Simulation summary

DFT-r2SCAN predicts that Al<sub>2</sub>NP (P-4m2) (biaxial ε<sub>∥</sub> = +2.4%, (110) plane) (remark: without LO-TO splitting) has a highest zone-center phonon of 513 cm-1.
SevenNet-0 (machine-learned potential) gives ordered Sc<sub>0.6</sub>In<sub>0.4</sub>N (I4/mmm) (remark: without LO-TO splitting) a highest zone-center phonon of 527 cm-1.
PET-OMat-S (machine-learned potential) gives Nb<sub>3</sub>W<sub>3</sub>Co<sub>6</sub>Cu (Cm) (remark: without LO-TO splitting) a highest zone-center phonon of 356 cm-1.
DFT-PBEsol predicts that magnesium silicon nitride (R-3m) (remark: without LO-TO splitting) has a highest zone-center phonon of 764 cm-1. Experimentally, MgSiN2 (wurtzite-derived orthorhombic, Pna21) has a highest zone-centre phonon of 1026 cm⁻¹ (powder, Raman).
DFT-PBEsol predicts that ScAlO3 (P3m1) (at 10 GPa) (remark: without LO-TO splitting) has a highest zone-center phonon of 765 cm-1.
DFT-PBEsol predicts that a two-dimensional crystal of TiSSe (fixed ZrSSe cell) (remark: without LO-TO splitting) has a highest zone-center phonon of 300 cm-1.
LAK gives ordered Sn<sub>0.5</sub>Ge<sub>0.5</sub> (Fm-3m) (remark: without LO-TO splitting) a highest zone-center phonon of 53 cm-1.
EAM (force field) gives WMo<sub>6</sub> (Fmmm) (remark: without LO-TO splitting) a highest zone-center phonon of 282 cm-1.
PET-OMAD-S (machine-learned potential) predicts that ordered Cd<sub>0.5</sub>Hg<sub>0.5</sub>S<sub>0.5</sub>Se<sub>0.5</sub> (R3m) (ε = +2.4% along [0001], all other strain components zero) (remark: without LO-TO splitting) has a highest zone-center phonon of 243 cm-1.
SevenNet-l3i5 (machine-learned potential) predicts that Ir2RhCoAl4 (P4/mmm) (remark: without LO-TO splitting) has a highest zone-center phonon of 408 cm-1.
DFT-PBEsol predicts that molybdenum phosphide (P-6m2) (+2.4% (0001) biaxial strain, out-of-plane dimension fixed) (remark: without LO-TO splitting) has a highest zone-center phonon of 388 cm-1. Experiment gives unstrained MoP (P-6m2) a highest zone-centre phonon of 409 cm⁻¹ (single crystal, Raman at room temperature).
MACE-MPA-0 (machine-learned potential) predicts that In2GaAlO6 (P-6m2) (remark: without LO-TO splitting) has a highest zone-center phonon of 685 cm-1.
DFT-PBEsol gives Sb<sub>2</sub>Si<sub>2</sub>O<sub>7</sub> (Fd-3m) (remark: without LO-TO splitting) a highest zone-center phonon of 721 cm-1.
MACE-MPA-0 (machine-learned potential) predicts that MgFeTi4O8 (F-43m) (remark: without LO-TO splitting) has a highest zone-center phonon of 596 cm-1.
PET-OMat-S (machine-learned potential) gives Ti<sub>3</sub>PtSi<sub>4</sub> (Pm) (remark: without LO-TO splitting) a highest zone-center phonon of 439 cm-1.
DFT-PBEsol predicts that sulvanite-type copper tantalum sulfide (remark: without LO-TO splitting) has a highest zone-center phonon of 414 cm-1. In the lab, Cu3TaS4 (P-43m) shows a highest zone-centre phonon of 413 cm⁻¹ (nanostructure, Raman).
DFT-PBEsol gives ordered Mg<sub>0.5</sub>Zn<sub>0.5</sub>O (P4/mmm) (+1.5% (001) biaxial strain, out-of-plane dimension fixed) (remark: without LO-TO splitting) a highest zone-center phonon of 492 cm-1.
DFT-r2SCAN predicts that AuCu3-type ThSn<sub>3</sub> (biaxial ε<sub>∥</sub> = -2%, (001) plane) (remark: without LO-TO splitting) has a highest zone-center phonon of 140 cm-1.
DFT-PBE predicts that ordered Hf<sub>0.5</sub>Ti<sub>0.5</sub>N (Pmmn) (-3% (001) biaxial strain, out-of-plane dimension fixed) (remark: without LO-TO splitting) has a highest zone-center phonon of 622 cm-1.
MACE-MPA-0 (machine-learned potential) predicts that Pd<sub>3</sub>Rh<sub>3</sub>SbBi<sub>5</sub> (Cm) (remark: without LO-TO splitting) has a highest zone-center phonon of 157 cm-1.
DFT-r2SCAN gives barium triselenide (P-42<sub>1</sub>m) (biaxial ε<sub>∥</sub> = +0.75%, (001) plane) (remark: without LO-TO splitting) a highest zone-center phonon of 251 cm-1.
MACE-MPA-0 (machine-learned potential) predicts that TaW<sub>2</sub>MoN<sub>4</sub> (P-3m1) (remark: without LO-TO splitting) has a highest zone-center phonon of 586 cm-1.
DFT-r2SCAN predicts that anti-NiAs-type niobium nitride (biaxial ε<sub>∥</sub> = +3%, (0001) plane) (remark: without LO-TO splitting) has a highest zone-center phonon of 636 cm-1.
MACE-MPA-0 (machine-learned potential) gives VNiSi (F-43m) (remark: without LO-TO splitting) a highest zone-center phonon of 309 cm-1.